Calculated properties

KTl2TaTe4 (potassium thallium tantalum telluride) [I-42m]
functional: r²SCAN+rVV10
bulk modulus: 20 GPa

LaO6SrTcV [P21]
functional: r²SCAN
energy above competing phases: 41 meV/atom

Rb2Fe2O5 (rubidium iron oxide) [I213]
functional: r²SCAN+U
calculated band gap: 1.14 eV

BaO3Se [P21/m]
functional: GGA-PBE
volume: 18.2 Å³/atom

SbTeV6 [Pm-3]
functional: r²SCAN
net moment: 0.00 μB/atom

ClFe2O4P [I41/a]
functional: r²SCAN+U
energy of formation: -1.84 eV/atom

LaIr3 [R-3m]
functional: r²SCAN
bulk modulus: 197 GPa

NbRuGe (niobium ruthenium germanide) [Pnma]
functional: r²SCAN
net moment: 0.00 μB/atom

KLaN2H2 [I4/mcm]
functional: HSE
calculated least direct gap: 3.30 eV
density: 3.52 g/cm³
energy above competing phases: 133 meV/atom

B3O6Sb [C2]
functional: HSE
calculated least direct gap: 5.82 eV

VPdAs (vanadium palladium arsenide) [P4/nmm]
functional: r²SCAN
energy of formation: -0.39 eV/atom

AcCl3I [P21]
functional: HSE
calculated least direct gap: 2.68 eV

MnSb2O6 [P-31m]
functional: GGA-PBE
largest atomic moment: 4.24 μB
magnetisation: 0.00 T
lead of parallel spins over the best other order: -13 meV per magnetic atom
measured: saturation moment per atom = 0.5444 μB (powder, in a saturating field, 2.4 K, pulsed-field magnetisation up to 25 T); MnSb2O6 (P321): ordered moment = 4.12 μB (for Mn, 6 K, neutron powder diffraction)

Rb2SnI (rubidium tin iodide) [I-42m]
functional: r²SCAN+rVV10
mass that the first step gives off as I: 30.5 %

KLi2WO3F3 [Immm]
functional: r²SCAN+rVV10
energy of formation: -2.81 eV/atom

YFe4Ge2 (yttrium iron germanide) [P42/mnm]
functional: r²SCAN
net moment: 1.41 μB/atom

Br4Cl3P [P21/m]
functional: r²SCAN+D4
volume: 32.0 Å³/atom

Pb2FeWO6 (lead iron tungsten oxide) [Fm-3m]
functional: r²SCAN
net moment: 0.40 μB/atom

Gd6FeSb2 (gadolinium iron antimonide) [P-62m]
functional: GGA-PBE
volume: 28.0 Å³/atom

HLi3O4Te [P21/m]
functional: r²SCAN+rVV10
energy of formation: -1.76 eV/atom

Ba2CrMoO6 [P63mc]
functional: r²SCAN
net moment: 0.20 μB/atom

O7PSV [P21]
functional: r²SCAN+rVV10
energy of formation: -2.07 eV/atom

intermetallic LuAu2Al [Fm-3m]
functional: r²SCAN
energy of formation: -0.73 eV/atom

intermetallic La3Al11 [Immm]
functional: GGA-PBE
shear modulus: 47 GPa
Young's modulus: 115 GPa

NbReCl6 (niobium rhenium chloride) [Fm-3m]
functional: r²SCAN
density: 3.57 g/cm³
energy above competing phases: 449 meV/atom
cohesive energy: 3.56 eV/atom
states at Fermi level: 0.16 per eV per atom

ordered Rb0.5Na0.5BeF3 [C2/c]
functional: GGA-PBEsol
energy of formation: -3.10 eV/atom

KAuTe [P63/mmc]
functional: r²SCAN
volume: 31.4 Å³/atom
measured: volume = 30.36 Å³/atom (diffraction)

GaZrTe (gallium zirconium telluride) [P-3m1]
functional: r²SCAN+rVV10
energy above competing phases: 49 meV/atom

LiTiF5 (lithium titanium fluoride) [P4/n]
functional: r²SCAN+rVV10
density: 2.96 g/cm³
cohesive energy: 5.13 eV/atom

BCa3N3 [P4/mmm]
functional: r²SCAN+rVV10
density: 2.85 g/cm³
cohesive energy: 5.22 eV/atom

TlLaF6 (thallium lanthanum fluoride) [P1]
functional: r²SCAN
energy of formation: -3.23 eV/atom

FeAlO3 (iron aluminum oxide) [R3c]
functional: r²SCAN
energy of formation: -2.46 eV/atom